DFT results

With PET-MAD-S 1.6 (machine-learned potential), we obtain for TiGeC2 in P6_3mc, No. 186 a K_0 of 161 GPa.
Calculations on GeSi2 in P-3m1, No. 164 with GW (G0W0 from PBE) yield a calculated min. direct gap of 1.754 eV.
Calculations on Se in Pmma with r²SCAN+D3(BJ) yield a volume of 23.7 Å^3/atom. Measurements on Se (P21/c) find a volume of 28.47 Å³/atom (173 K, diffraction).
With LDA, we obtain for NbTi2VS8 in P2/m, No. 10 (remark: doubtful: it includes the strain energy of another functional's geometry) a formation enthalpy of -1.31 eV/atom.
Calculations on Ga2AlN3 in C2/m, No. 12 with r²SCAN yield an average of the 6 shortest interatomic distances from the Ga site of 2.088 Å.
Calculations on Bi2IBr in Cm (+4.5% shear strain between [100] and [010]) with PBE+D3(BJ) yield a ⟨d_NN⟩ of 3.002 Å, a distance from bismuth to the closest atom in its first coordination shell of 2.929 Å and a longest center-to-vertex distance in the Bi coordination polyhedron of 3.128 Å.
With GGA-PBEsol, we obtain for MgZn2O3 in P3m1, No. 156 (under biaxial strain of -2% in the (0001) plane) an a of 3.187 Å, a length of lattice vector c of 15.79 Å, a density of 4.854 g cm⁻³, a ⟨d_NN⟩ of 1.956 Å, a distance from zinc to the closest atom in its first coordination shell of 1.959 Å and a longest center-to-vertex distance in the Zn coordination polyhedron of 1.968 Å.
With GGA-PBEsol, we obtain for HfFeCoNi in P4mm, No. 99 a density of 11.22 g cm⁻³, a ⟨d_NN⟩ of 2.498 Å, an a of 3.120 Å and an average of the 12 shortest interatomic distances from the Hf site of 2.729 Å.